{"formula": "manganese sulfate", "sg": "Cmcm", "case": "ferromagnetic configuration", "xc": "HSEsol", "largest on-site spin moment [μ_B]": 4.616, "expt.": "MnSO4 (Cmcm): ordered moment 4.8 μB (for Mn, 4.2 K, neutron powder diffraction)"}
{"formula": "chromium niobate", "sg": "Pmn21", "xc": "r²SCAN", "largest on-site spin moment [μ_B]": 2.283}
{"formula": "VNCl", "sg": "Cmmm", "case": "external pressure of 2 GPa", "xc": "HSE06", "largest on-site spin moment [μ_B]": 1.176}
{"formula": "cubic neodymium aluminate", "case": "constrained to the GdAlO3 lattice", "xc": "r2SCAN+rVV10", "largest on-site spin moment [μ_B]": 2.714}
{"formula": "lithium chromium oxide", "sg": "C2/m", "xc": "HSEsol", "largest on-site spin moment [μ_B]": 2.807, "expt.": "LiCrO2 (R-3m): ordered moment 2.68 μB (for Cr, give or take 0.13)"}
{"formula": "Zr4Co13C4", "sg": "Cmmm", "xc": "GGA-PBE", "largest on-site spin moment [μ_B]": 0.830}
{"formula": "Bi2FeAlO6", "sg": "R3", "case": "+0.75% biaxial strain in the (0001) plane", "xc": "GGA-PBE", "largest on-site spin moment [μ_B]": 3.955, "E_strained − E_unstrained [meV atom⁻¹]": 1.145, "average in-plane normal stress (+ tensile, − compressive) [GPa]": 2.300}
{"formula": "Mn2CrVO6", "sg": "P21/m", "xc": "PBE+U", "largest on-site spin moment [μ_B]": 4.580}
{"formula": "AuFeHf2F11", "sg": "C2/m", "xc": "r²SCAN", "largest on-site spin moment [μ_B]": 3.740}
{"formula": "VHfZrNbO8", "sg": "I-4", "xc": "AM05", "largest on-site spin moment [μ_B]": 1.419}
{"formula": "lithium manganese arsenate", "sg": "I-4", "case": "+1.6% [001] uniaxial strain", "xc": "PBE+U", "largest on-site spin moment [μ_B]": 4.503}
{"formula": "CoAu2O4", "sg": "Pnma", "xc": "r²SCAN", "largest on-site spin moment [μ_B]": 2.650}
{"formula": "PaCl4", "sg": "I41/amd", "case": "on the lattice of PaBr4", "xc": "r2SCANh+D4", "largest on-site spin moment [μ_B]": 0.943}
{"formula": "PbFe2SnO6", "sg": "R3", "xc": "GGA-PBEsol", "largest on-site spin moment [μ_B]": 3.678}
{"formula": "Na2LaNdO4", "sg": "I-4m2", "case": "+2% uniaxial strain along [110]", "xc": "GGA-PBEsol", "remark": "doubtful: the cells may be in different spin or electronic states, so their differences needn't come from the stated change", "largest on-site spin moment [μ_B]": 2.832, "E_strained − E_unstrained [meV atom⁻¹]": -33.01}
{"formula": "gadolinium oxytelluride", "sg": "I4/mmm", "xc": "WC", "largest on-site spin moment [μ_B]": 6.875}
{"formula": "LuCo2P2", "sg": "I4/mmm", "xc": "GGA-PBE", "largest on-site spin moment [μ_B]": 0.010}
{"formula": "Rb2MnSe2", "sg": "Ibam", "case": "constrained to the Rb2MnS2 lattice", "xc": "GGA-PBEsol", "largest on-site spin moment [μ_B]": 4.083}
{"formula": "Ti3VO8", "sg": "P-4m2", "case": "+1.6% [001] uniaxial strain, lateral dimensions fixed", "xc": "GGA-PBE", "largest on-site spin moment [μ_B]": 0.973, "E_strained − E_unstrained [meV atom⁻¹]": 1.447, "uniaxial stress (+ tensile, − compressive) [GPa]": 2.803}
{"formula": "Zr2MnB10", "sg": "Pbam", "xc": "GGA-PBE", "largest on-site spin moment [μ_B]": 0.000}
{"formula": "BiFe7O12", "sg": "Cm", "xc": "PBE+U", "largest on-site spin moment [μ_B]": 4.270}
{"formula": "V7Os6C8", "sg": "P6/m", "xc": "GGA-PBE", "largest on-site spin moment [μ_B]": 0.000}
{"formula": "Rb6FeNiO5", "sg": "Cm", "xc": "r²SCAN", "largest on-site spin moment [μ_B]": 3.450}
{"formula": "LaCeO3", "sg": "P3m1", "xc": "GGA-PBEsol", "largest on-site spin moment [μ_B]": 0.840}
{"formula": "olivine-type CaMnGeO4", "xc": "PBE+U", "largest on-site spin moment [μ_B]": 4.630}
{"formula": "VNbO4", "sg": "Cmmm", "xc": "HSEsol", "largest on-site spin moment [μ_B]": 1.843}
{"formula": "thiospinel zinc thiochromite", "xc": "HSE06", "largest on-site spin moment [μ_B]": 3.074}
{"formula": "Sr4Mn5As5", "sg": "Amm2", "xc": "GGA-PBE", "largest on-site spin moment [μ_B]": 3.750}
{"formula": "GdAgPb", "sg": "P63/mmc", "case": "constrained to the GdCuPb lattice", "xc": "GGA-PBEsol", "largest on-site spin moment [μ_B]": 6.966}
{"formula": "hexagonal perovskite rubidium nickel chloride", "case": "-1% [0001] uniaxial strain", "xc": "r²SCAN", "largest on-site spin moment [μ_B]": 1.571, "E_strained − E_unstrained [meV atom⁻¹]": 0.608, "uniaxial stress (+ tensile, − compressive) [GPa]": -0.606, "expt.": "unstrained RbNiCl3 (P63/mmc): ordered moment 1.6 μB (for Ni, extrapolated to 0 K)"}
{"formula": "BiCo3F12", "sg": "Im-3m", "xc": "r²SCAN", "largest on-site spin moment [μ_B]": 3.230}
{"formula": "barium chromate(V)", "sg": "R-3m", "xc": "LDA", "largest on-site spin moment [μ_B]": 0.707}